DFT results

Within r²SCAN, CsSrP (cesium strontium phosphide) (P4/nmm) is found to have a cell volume per atom of 39.2 Å^3/atom.

Pb2UP2O10 (C2/m) was studied in PBEsol, where its lowest q = 0 optical phonon frequency ν_opt (minus sign if imaginary) equals -71.56 cm⁻¹, its mean electronic dielectric constant ε∞ equals 3.530 and its polarization-averaged long-wavelength refractive index equals 1.879.

Zr2N2Te (Immm) was studied in HSE12, where its theoretical direct band gap equals 1.579 eV.

tellurium (Te) (Pm-3m) (at 1.5 GPa) was studied in r²SCAN, where its cell volume per atom equals 31.6 Å^3/atom. In experiments on Te (P3121) at ambient pressure, the volume is 33.99 Å³/atom (diffraction).

hexagonal boron nitride (-3.6% uniaxial strain along [1-100]) was studied in GFN1-xTB (tight binding), where its cell volume per atom equals 9.0 Å^3/atom. As measured, unstrained BN (P63/mmc) has a volume of 9.04 Å³/atom (diffraction).

Ag2Sb2MnSe6 (C2/m) was studied in PBEsol+DMFT, where its highest long-lived on-site d-electron moment in the paramagnetic (PM) phase equals 4.353 μB and its largest equal-time local magnetic moment of any d shell equals 4.416 μB.

Within HSE12s, RuRhCo2Al4 intermetallic (I4/mmm) is found to have a C33 of 415.5 GPa, a C44 of 147.8 GPa, a ν (Hill average) of 0.218, a longitudinal sound speed in the polycrystalline material of 7.467 km s⁻¹, a polycrystalline transverse sound velocity of 4.486 km s⁻¹ and a Debye temperature ΘD from the average sound velocity of 644.6 K.

Nb4Co3Ni3Cu2 intermetallic (Pm) was studied in TASK, where its density of electronic states g(E) within roughly 0.4 eV on either side of the Fermi level equals 1.139 states/eV per atom.